First-principles data

PBE gives the (0001) surface of C40 NbSi2 [P6422] (6.6 Å film) a work function φ of 4.06 eV. When NbSi2 (P6222) is measured, the work function is 4.19 eV (298 K).

PBE gives the (100) surface of TaSiAs [P4/nmm] (5.2 Å film) a work function φ of 4.46 eV.

PBE+D3(BJ) gives a 2D sheet of 4Hc-tantalum(IV) selenide (N = 4 layers) a work function φ of 5.42 eV. In the lab, TaSe2 (P63/mmc) shows a work function of 5.5 eV (film, 4 layers, in-situ ultraviolet photoemission).

PBE predicts that rocksalt niobium(IV) carbide (001) (6.7 Å thick) has a work function φ of 3.52 eV. As measured, NbC (Fm-3m) has a work function of 4.02 eV (298 K).

PBE gives the (010) surface of TiTaSi4 [Amm2] (5.3 Å film) a work function φ of 4.61 eV.

WC gives ordered W₀.₅Mo₀.₅ (110) [P4/mmm] (6.7 Å thick) a work function φ of 4.65 eV.

LDA predicts that the (001) surface of C54 TiSi2 [Fddd] (8.6 Å film) has a work function φ of 3.92 eV. Experimentally, TiSi2 (Fddd) has a work function of 3.95 eV.

PBE predicts that In₂NSb (11-20) [R3m] (5.8 Å thick) has a work function φ of 4.40 eV.

revPBE predicts that the (111) surface of W [Im-3m] (6.4 Å film) has a work function φ of 3.95 eV. In the lab, it shows a work function of 4.47 eV (bcc, single crystal, (111) face, field emission retarding potential).

PBEsol predicts that MgPb₃ (11-20) [P-6m2] (7.0 Å thick) has a work function φ of 3.68 eV.

PBE gives PtNiGeSi (010) [Pmc2₁] (11.8 Å thick) a work function φ of 4.67 eV.

PBEsol predicts that the (100) surface of Pt2GeSi [Pmn21] (5.4 Å film) has a work function φ of 4.84 eV.